Calculated properties

Q: What does r²SCAN+rVV10 give for KBr<sub>3</sub> (space group P3<sub>1</sub>21)?
A: The atomic volume is 36.7 Å³ per atom.

Task: estimate the r²SCAN+rVV10 result for RhLi<sub>2</sub>Sb (space group F-43m).
Answer: atomic volume 15.0 Å³ per atom

Task: estimate the PBEsol result for PbPdRhSb (space group P3m1).
Answer: atomic volume 20.1 Å³ per atom

Q: What does r²SCAN give for Zn<sub>3</sub>MgLiP<sub>3</sub> (space group Cm)?
A: The atomic volume is 17.6 Å³ per atom.

Q: What does r²SCAN+D4 give for BiI<sub>2</sub>Cl (space group C2/m)?
A: The atomic volume is 40.2 Å³ per atom.

Q: What does r²SCAN+rVV10 give for RhMgLi (space group F-43m)?
A: The atomic volume is 17.7 Å³ per atom.

Q: What does r²SCAN give for Ta<sub>6</sub>Ba<sub>3</sub>Si<sub>4</sub>O<sub>26</sub> (space group P-62m)?
A: The atomic volume is 14.0 Å³ per atom.
As measured, Ta6Ba3Si4O26 (P-62m) has a volume of 13.91 Å³/atom (diffraction).

Task: estimate the HSE06 result for SnRbSiH (space group P3m1).
Answer: atomic volume 26.1 Å³ per atom

Task: estimate the r²SCAN result for Th<sub>4</sub>Ge<sub>3</sub> (space group R-3m).
Answer: atomic volume 30.1 Å³ per atom

Q: What does r²SCAN give for Zn<sub>2</sub>Ba<sub>2</sub>As<sub>2</sub>O (space group P-6m2)?
A: The atomic volume is 23.2 Å³ per atom.

Task: estimate the r²SCAN+rVV10 result for Sb<sub>2</sub>IBrF<sub>4</sub> (space group Pm).
Answer: atomic volume 23.8 Å³ per atom

Q: What does r²SCAN give for ordered Cs<sub>0.5</sub>Rb<sub>0.5</sub>PdTe<sub>2</sub> (space group C222<sub>1</sub>)?
A: The atomic volume is 37.3 Å³ per atom.

Task: estimate the r²SCAN result for CuCsF<sub>4</sub> (space group I4/mcm).
Answer: atomic volume 19.7 Å³ per atom

Q: What does r²SCAN give for ZnCsPO<sub>4</sub> (space group Pnma)?
A: The atomic volume is 16.9 Å³ per atom.
As measured, it has a volume of 16.92 Å³/atom (diffraction).

Task: estimate the HSE06+D3 result for In<sub>2</sub>CdSe<sub>4</sub> (space group P3m1).
Answer: atomic volume 26.8 Å³ per atom

Q: What does PBE give for RuMnP (space group P-62m)?
A: The atomic volume is 13.2 Å³ per atom.